HSE06 run on Cd4SSeTe2 (#38) finished: calculated maximum gap around the Fermi energy = 1.305 eV, calculated HOMO-LUMO gap = 1.305 eV
LDA run on TiRuRhZn (#99) (remark: doubtful: it includes the strain energy of another functional's geometry) finished: E_form = -0.57 eV/atom
r2SCAN+D3(BJ) run on Hg4S3Se (#156), Te_{Se} (site 2 of 2), 1 of 6 replaced finished: substitutional energy = 0.31 eV
PBEsol run on LaS2 (Immm) finished: V/N = 25.4 Å³/atom [experiment: LaS2 (Pnma): volume 22.93 Å³/atom (diffraction)]
BLYP run on Mg6LaIn2 (#123), Cd_{In}, 1 of 8 replaced finished: substitutional energy = -0.02 eV
PBEsol run on Co3Ni5Cu2 (#156), Pt_{Ni} (site 2 of 5), 6.67% Pt doping finished: lattice constant a = 2.478 Å, unit-cell parameter c = 20.26 Å, avg. dopant–NN distance (12 neighbors) = 2.510 Å, relative variation of the volume per atom = 1.736 %
r2SCAN+SOC run on Zr2TiSi2 (#127), vanadium dopant on a Ti site, 1 of 6 replaced finished: N(E) within ~0.4 eV of EF = 0.779 states/eV per atom
BEEF-vdW run on Mg2Ni4C(001) surface (#141), 5.6 Å slab finished: N(E) within ~0.2 eV of EF = 0.810 states/eV per atom